## defect chalcopyrite HgGa₂Se₄
r2SCAN meta-GGA results
magnetic moment: 0.00 μB per atom

## Zn₃S₂Cl₂ (Pmmm, no. 47), Li substitutional on Zn (Li_Zn)
r²SCAN, against HSE06's band edges results
defect's donor level, below the conduction-band bottom: 4.07 eV
dopant's acceptor level above the valence-band top: 1.13 eV
defect's deepest level, from the nearer band edge: 1.13 eV

## Si(O)(O)–O–Si(O) dimer terminated by F (left) and CH₃ (right) at −1% strain
VASP (PBE, half hole) results
O 1s shift: -0.04 eV
Si 2p shift of the right atom: 1.72 eV

## ordered Ga₀.₇₅Al₀.₂₅Se (P3m1, no. 156)
r²SCAN+rVV10 results
density: 4.66 g/cm³
energy above competing phases: 15 meV/atom
cohesive energy: 3.67 eV/atom

## Li₃Sc(BO₃)₂ (P2₁/c, no. 14)
NEVPT2 results
energy of Cr³⁺'s ⁴T2 band: 1.97 eV
energy of Cr³⁺'s ⁴T1(F) band: 2.97 eV

## Zr₂AsS₂ (R3̄m, no. 166)
r²SCAN+rVV10 results
density: 4.89 g/cm³
energy above competing phases: 78 meV/atom
cohesive energy: 5.81 eV/atom
states at Fermi level: 0.42 per eV per atom

## ThRh₂Ge₂ (I4/mmm, no. 139)
r2SCAN meta-GGA results
volume: 18.1 Å³ per atom

## low-temperature monoclinic BiPO₄
G₀W₀@r²SCAN (with r²SCAN's spin-orbit coupling added) results
calculated least direct gap by G0W0 with spin-orbit coupling: 5.43 eV
calculated excess of the least direct gap over the band gap by G0W0 with spin-orbit coupling: 0.10 eV

## Tl₂TeI₄ (I4/mmm, no. 139)
r²SCAN+rVV10 results
formation energy: -0.44 eV per atom

## RuAl₃ (P6₃/mmc, no. 194)
r2SCAN meta-GGA results
magnetic moment: 0.00 μB per atom

## Ir₃Ru/Ru(0001) (ε = −1.2%, T = 160 °C, p = 10000 Pa)
RPBE results
lowest exchange energy with the second layer: 0.27 eV
barrier of O + H: 1.08 eV

## beryllium-doped GaSb with a dopant concentration of 10^19.8 cm⁻³, grown at 695 °C and anion share 0.9
VASP (PBEsol with hybrid band edges) results
remark: in holes, at the solubility limit
log10 of the doping limit per cm³: 20.08

## Si: silicon with 1 B and 2 Sb added, and 2 Si removed, structure fb6786
Our DFT code (PBEsol) results
energy from the start: -0.09 eV

## BaSn(BO₃)₂ (R3̄, no. 148), neutral O monovacancy (V_O), O-rich limit
r2SCAN meta-GGA results
formation energy: 5.30 eV

## beryllium-doped GaAs with a dopant concentration of 10^17.4 cm⁻³, grown at 600 °C and anion share 0.5
HSE (33% exact exchange) defect and phase energies with PBEsol corrections in mass action results
supersaturation: -0.752 eV

## CeRu₃C (100) (Pm3̄m, no. 221)
r2SCAN meta-GGA results
surface energy: 2.15 J/m²

## Na₂GeS₃ (Cmc2₁, no. 36)
HSE06 hybrid DFT results
calculated least direct gap: 3.67 eV

## ZnSO₄ (I4̄, no. 82)
r2SCAN meta-GGA results
volume: 14.9 Å³ per atom
expt.: ZnSO4 (Pnma): volume 11.48 Å³/atom (diffraction)

## InAlF4 (C2/c)
r²SCAN+rVV10 results
formation energy: -3.21 eV per atom

## Ca3OsC (Pmmm)
r²SCAN+rVV10 results
density: 4.14 g/cm³
cohesive energy: 4.53 eV/atom
states at Fermi level: 0.53 per eV per atom

## Sr₂Pd₆Tl (100) (C2/m, no. 12)
r2SCAN meta-GGA results
surface energy: 1.01 J/m²

## MgMo₂Ga₄ (I4/mmm, no. 139)
r2SCAN meta-GGA results
density: 7.26 g/cm³
cohesive energy: 3.57 eV/atom
states at Fermi level: 0.463 per eV per atom

## LaBiGeO₆ (P312, no. 149)
r²SCAN+rVV10 results
volume: 13.8 Å³ per atom

## NpB₂ (P6/mmm, no. 191)
DFT (PBE) results
formation energy: -0.43 eV per atom